First-principles data

Q: What does optPBE-vdW give for a (100)-oriented film of Ag4Zn5 (~8 Å thick ({110} of the parent cubic lattice), outermost Ag replaced by Mg)?
A: The computed bandgap energy is 0.0 eV.

Q: What does PBEsol+SOC give for the (100) surface of CeNi2Si2 (space group I4/mmm) (6.0 Å film)?
A: The computed bandgap energy is 0.0 eV.
As measured, bulk CeNi2Si2 (I4/mmm) has a band gap of 0 eV (a metal, no gap).

Q: What does HISS give for the (110) surface of Ti3Mo2Pt (space group No. 123) (4.4 Å thick film)?
A: The computed bandgap energy is 0.0 eV.

Q: What does HSE06+D3(BJ) give for TiSnSe4 (space group No. 12)?
A: The computed bandgap energy is 0.0 eV.

Q: What does HSE06 give for the (100) surface of ordered Mg0.5Cd0.5S (space group No. 33) (3.5 Å thick film)?
A: The computed bandgap energy is 3.9 eV.

Q: What does HISS give for the (100) surface of YbCu2Si2 (space group I4/mmm) (7.8 Å film)?
A: The computed bandgap energy is 0.0 eV.
Experimentally, bulk YbCu2Si2 (I4/mmm) has a band gap of 0 eV (a metal, no gap).

Q: What does AM05 give for CaB2C2 (space group No. 140)?
A: The computed bandgap energy is 0.4 eV.

Q: What does mTASK give for MgCdSSe (space group Pmc21)?
A: The computed bandgap energy is 3.9 eV.